{"formula": "CaPt2GaSi", "sg": "P4/nmm, No. 129", "xc": "PET-MAD-S 1.6 (machine-learned potential)", "elastic constant C44 [GPa]": 38.10, "Poisson's ratio (Hill average)": 0.416, "longitudinal speed of sound in a polycrystal [km/s]": 3.686, "transverse speed of sound in a polycrystal [km/s]": 1.399, "elastic Debye temperature [K]": 179.7}
{"formula": "TiSnS3Se", "case": "neutral vacancy on the Se sublattice (next to 2 Sn and 1 Ti) in a sheet, periodic cell with 36 atoms", "xc": "DFT (LDA)", "net spin moment of the cell [μB]": 0.000, "largest spin moment on one atom [μB]": 0.000}
{"formula": "Zr4Ti3N7", "sg": "P-1, No. 2", "case": "neutral vacancy on the Ti sublattice (site 2 of 2), periodic cell with 28 atoms", "xc": "DFT-PBEsol", "density of states within about 0.4 eV of the Fermi level [states/eV per atom]": 0.311}
{"formula": "Pt2AgZn2(100)", "sg": "P4/mbm, No. 127", "case": "film thickness 3.7 Å", "xc": "SCAN+rVV10", "density of states within about 0.2 eV of the Fermi level [states/eV per atom]": 0.357}
{"formula": "RhCu3Al6", "sg": "P3m1, No. 156", "xc": "OFR2", "density of states within about 0.4 eV of the Fermi level [states/eV per atom]": 0.191}
{"formula": "La8Ir3PdAu4", "sg": "R-3m, No. 166", "case": "neutral vacancy on the Ir sublattice, periodic cell with 32 atoms", "xc": "vdW-DF-C09", "density of states within about 0.4 eV of the Fermi level [states/eV per atom]": 0.657}
{"formula": "TiIrGe(11-20)", "sg": "P-6m2, No. 187", "case": "film thickness 6.4 Å", "xc": "DFT-HSE06", "theoretical band gap [eV]": 0.00, "measured": "bulk TiIrGe (Pnma): band gap 0 eV (a metal, no gap)"}
{"formula": "Hf2Sb", "sg": "I4/mmm, No. 139", "case": "substitutional Si on the Sb site, 1 of 16 replaced", "xc": "DFT-HSE06", "density of states within about 0.4 eV of the Fermi level [states/eV per atom]": 0.546}
{"formula": "Zr3SiO8", "sg": "I-42m, No. 121", "case": "substitutional F on the O site (4-fold site), 1 of 32 replaced", "xc": "PBE0", "theoretical widest gap near the Fermi level [eV]": 4.630, "theoretical gap between filled and empty levels [eV]": 1.677, "net spin moment of the cell [μB]": 1, "largest spin moment on one atom [μB]": 0.481}
{"formula": "GeSi3C3Sn", "sg": "P3m1, No. 156", "case": "neutral Si on the Ge site (site 1 of 2), periodic cell with 48 atoms", "xc": "DFT-HSE06", "density of states within about 0.4 eV of the Fermi level [states/eV per atom]": 0.096}
{"formula": "Ti3TaGa2C2", "sg": "P3m1, No. 156", "case": "substitutional Si on the C site (next to 6 Ti), 1 of 8 replaced", "xc": "r2SCAN+SOC", "density of states within about 0.4 eV of the Fermi level [states/eV per atom]": 0.363}
{"formula": "face-centered cubic Ni", "case": "substitutional Mg, 1 of 27 replaced", "xc": "BEEF-vdW", "substitution energy [eV]": -0.20}